Computed values

HfGeSi4N8 (R3m), -1% biaxial strain in the (10-10) plane / PBE0@PBE / calculated smallest valence-to-conduction band gap at the same k-point: 3.558 eV
orthorhombic ordered Cd0.5Mg0.5S0.5Se0.5 (Pmm2, #25) / PBEsol / electron effective mass m*: 0.16 m0
K2PbHfO4 (P-3m1) / RPBE / density of states N(E) averaged over approximately EF ± 0.2 eV: 0.745 states/eV per atom
PbRu3O8 (Cmmm) / SevenNet-0 (machine-learned potential) / mean atomic volume: 11.8 A^3/atom
Ba2SnTiO6 (P4/mmm) / rigid-ion Morse (force field) / mean atomic volume: 13.4 A^3/atom
tetragonal PbMgO2 (P4/nmm, #129) / r2SCAN / calculated electronic band gap: 2.30 eV
rhombohedral SnNiTe2 (R-3m, #166) / vdW-DF / formation enthalpy: -0.02 eV per atom
orthorhombic GaAlO3 (Pmn21, #31), +1% biaxial strain in the (001) plane / MACE-MPA-0 (machine-learned potential) / mean atomic volume: 15.1 A^3/atom
trigonal YMoSe3 (P3m1, #156) / LDA (remark: doubtful: it includes the strain energy of another functional's geometry) / formation enthalpy: -0.73 eV per atom
trigonal WMo2CrN4 (P3m1, #156), -4.5% uniaxial strain along [0001] / PBEsol / density of states N(E) averaged over approximately EF ± 0.2 eV: 0.513 states/eV per atom / strain energy: 46.00 meV atom⁻¹ / uniaxial stress σ (positive in tension): -34.32 GPa
B2 RuAl, on the lattice of RuGa / r2SCAN (remark: without LO-TO splitting) / top zone-centre optical mode: 314 cm^-1
trigonal ordered Sn0.5Si0.5S0.5Se1.5 (P3m1, #156) / PBE+D3(BJ) / mean atomic volume: 22.4 A^3/atom
LaYO3 (P3m1), +1% uniaxial strain along [11-20] / PET-OMAD-S+D3(BJ) (machine-learned potential) / strain energy: 0.486 meV atom⁻¹ / uniaxial stress σ (positive in tension): 1.184 GPa
Zn3In2S6 (P3m1), +0.75% uniaxial strain along [1-100] / rev-vdW-DF2 / strain energy: 0.216 meV atom⁻¹ / uniaxial stress σ (positive in tension): 0.539 GPa
tetragonal TiGaAl2Sb4 (P-4m2, #115) / PBE / crystal density: 4.465 g/cm³ / average nearest-neighbor distance: 2.702 Å / cell parameter a: 4.390 Å / cell parameter along the c axis: 12.71 Å / ⟨d⟩ from the Ti site to its 4 NNs: 2.749 Å
InSb / RPBE (remark: without LO-TO splitting) / top zone-centre optical mode: 166 cm^-1; vs experiment: highest zone-centre phonon = 179.6 cm⁻¹ (zincblende, 300 K, polarized micro-Raman)